trigonal SiGe (P-3m1) by PET-OMat-S (machine-learned potential) → volume 22.0 Å^3/atom
trigonal Hf2NbCN2 (P3m1) by PBEsol → volume 11.4 Å^3/atom
AlB2-type scandium diboride by PET-MAD-S 1.6 (machine-learned potential) → volume 10.0 Å^3/atom [experiment: volume 10.08 Å³/atom (diffraction)]
hexagonal CaPt5 (P6/mmm) by r2SCAN → volume 18.1 Å^3/atom
Mg2NiAgSb2 (P-4m2) by LDA → volume 19.5 Å^3/atom
cubic RhCuAl2 (Fm-3m) by r2SCAN → volume 13.2 Å^3/atom
vacancy-ordered double perovskite Rb2SnBr6 (Fm-3m) by MACE-MPA-0+D3(BJ) (machine-learned potential) → volume 33.7 Å^3/atom
cubic elemental lithium (Im-3m), (001) in-plane biaxial strain of -3% by WC → volume 20.1 Å^3/atom [experiment: unstrained Li (Im-3m): volume 21.61 Å³/atom (293 K, diffraction)]
tetragonal HfZrTiN3 (I4mm) by PBEsol → volume 11.0 Å^3/atom
zinc-blende mercury(II) selenide by r2SCAN+D3(BJ) → volume 29.3 Å^3/atom [experiment: volume 28.15 Å³/atom (diffraction)]
TiVSiGe (Cmm2) by r2SCAN → volume 14.3 Å^3/atom
trigonal CsAu3Se2 (P-3m1) by PBEsol → volume 29.6 Å^3/atom [experiment: volume 29.64 Å³/atom (diffraction)]
trigonal GaAlBAs3 (P3m1) by PET-OMat-S (machine-learned potential) → volume 20.4 Å^3/atom
MoP (P-6m2) by LDA → volume 14.0 Å^3/atom [experiment: volume 14.35 Å³/atom (diffraction)]
trigonal GaAlP2 (P3m1), +2% [0001] uniaxial strain by PBEsol → volume 20.5 Å^3/atom
trigonal Zr2HfC3 (P-3m1) by rev-vdW-DF2 → volume 12.9 Å^3/atom